We ran PBE+D3(BJ) on ordered Hg₃P₀.₅As₀.₅ (#187) (at 1 gigapascals) and found that its average volume per atom is 21.8 Å^3/atom. We ran PBE on Cl1 Co2 N1 (#156) (remark: doubtful) and found that its magnetic moment per atom is 0.27 μB/atom. When ordered Mg₀.₂₅Cd₀.₅Zn₀.₂₅Te (#6) (at 4.5 gigapascals) is calculated with PBE0@PBE, the theoretical bandgap energy is 2.77 eV. We ran GFN1-xTB (tight binding) on wurtzite gallium nitride and found that its average volume per atom is 13.0 Å^3/atom. Measurements on it find a volume of 11.52 Å³/atom (diffraction). When Ni1 Pt1 Sn2 Zr2 (#160) (under uniaxial strain of +1.5% in the [11̄00] direction) is calculated with PBE, the c-axis length is 21.70 Å, the mass density is 8.935 g/cm³, the mean NN distance is 2.680 Å, the minimum first-shell coordination distance d_min of Ni is 2.642 Å, the maximum distance from Ni to its first-shell neighbors is 2.746 Å and the mean lateral strain ε_lat is -0.409 %. We ran PBE on zinc blende boron phosphide and found that its total (electronic + ionic) dielectric constant is 9.3. Experimentally, it has a static permittivity of 11 (cubic, 298 K). We ran PET-OMat-S (machine-learned potential) on Co2 Ge4 Ni1 Pd1 (#6) (under uniaxial strain of +2% in the [010] direction) and found that its E(ε) − E(0) is 0.850 meV atom⁻¹ and its uniaxial stress σ (positive in tension) is 0.956 GPa. We ran r2SCAN on Bi2 Ca1 Mg2 (#164) (under uniaxial strain of +3% in the [0001] direction) and found that its average volume per atom is 30.7 Å^3/atom. In experiments on unstrained Bi2 Ca1 Mg2 (P-3m1), the volume is 29.76 Å³/atom (diffraction). We ran SevenNet-l3i5 (machine-learned potential) on ordered Mg₀.₅Cd₀.₅SnSe₂ (#65) (uniaxial strain ∥ [001]: +1.6%, transverse dimensions constant) and found that its E(ε) − E(0) is 1.627 meV atom⁻¹ and its uniaxial stress σ (positive in tension) is 1.287 GPa. When As1 Ga1 P1 Tl1 (#160) (keeping the InGaPAs lattice) is calculated with r²SCAN+D3(BJ), the theoretical E_g (direct) is 0.152 eV. When ordered Ga₀.₅Al₀.₅P₀.₅Sb₀.₅ (#25) (keeping the GaAlAsSb lattice) is calculated with PET-OMat-S (machine-learned potential), the incompressibility is 44 GPa. When InAl2P3 (P3m1) (on the lattice of InAl2As3) is calculated with PBE, the incompressibility is 42 GPa. We ran PET-MAD-S 1.6+D3(BJ) (machine-learned potential) on Hf2ZrSe6 (P-31m) (at 6 GPa) (remark: without LO-TO splitting) and found that its highest Γ-point phonon frequency is 255 cm^-1. When Hf1 Nb1 O6 Sr2 (#123) (under uniaxial strain of +1.5% in the [110] direction) is calculated with LDA, the average volume per atom is 13.2 Å^3/atom. We ran PBE on lithium iron(III) oxide (#160) (remark: not the ground state) and found that its formation energy from the elements is -1.47 eV atom⁻¹. When LiFeO2 (alloy, Fm-3m) is measured, the formation enthalpy is -750.7 kJ/mol (solution calorimetry). We ran PBE+U on Mn4V2O9 (P-3c1) and found that its magnetic moment per atom is 0.00 μB/atom. When Sn2Si3O10 (C2) is calculated with rigid-ion Morse (force field), the average volume per atom is 27.6 Å^3/atom. When Zn2SnGeN4 (Pc) (-1% uniaxial strain along [100]) is calculated with PET-OMat-S (machine-learned potential), the average volume per atom is 12.8 Å^3/atom. When K2SbNbO6 (Pm) is calculated with r²SCAN+rVV10, the m_e* is 0.27 m_0. We ran LAK on KScSn2O6 (Pmm2) and found that its m_e* is 0.33 m_0. We ran optB88-vdW on VMo2S3Se3 (P3m1) and found that its DOS near E_F (about ±0.2 eV) is 0.183 states/eV per atom, its spin polarisation near the Fermi level is -50.29 % and its largest atomic spin magnetic moment is 0.840 Bohr magnetons. We ran PBEsol on Co5 Mn3 (#229) and found that its average volume per atom is 11.1 Å^3/atom. We ran RPBE+D3 on ordered In₀.₅Ga₀.₅Se₀.₅Te₀.₅ (#8) (remark: doubtful: the gap is so narrow that the bands may be inverted) and found that its m_h* (harmonic average over directions) is 0.095 m_0. We ran PBE on Al2 Cu1 Ni1 (#123) and found that its lattice parameter along the a axis is 2.928 Å, its c-axis length is 5.919 Å, its mass density is 5.768 g/cm³, its mean NN distance is 2.526 Å, its minimum first-shell coordination distance d_min of Ni is 2.506 Å and its maximum distance from Ni to its first-shell neighbors is 2.506 Å.